Q: What does GW (G₀W₀@PBE) give for wurtzite AlP in P63mc (on the lattice of GaP)?
A: The computed E_g is 2.8 eV.
Experiment gives unstrained AlP (cubic, F-43m) a band gap of 2.42 eV.

Task: estimate the PBE result for orthorhombic Ba2 O6 Ti1 Zr1 in #38 (+3.38% shear strain between [010] and [100]).
Answer: computed E_g 2.8 eV
As measured, unstrained Ba2 O6 Ti1 Zr1 (alloy, Pm-3m) has a band gap of 3.3 eV (diffuse reflectance).

Task: estimate the HSE06 result for trigonal Al3 B1 N6 Sc2 in #156.
Answer: computed E_g 3.4 eV

Task: estimate the HSE06@PBE result for Au8O3S in P-42m (-0.8% biaxial strain in the (001) plane).
Answer: computed E_g 1.4 eV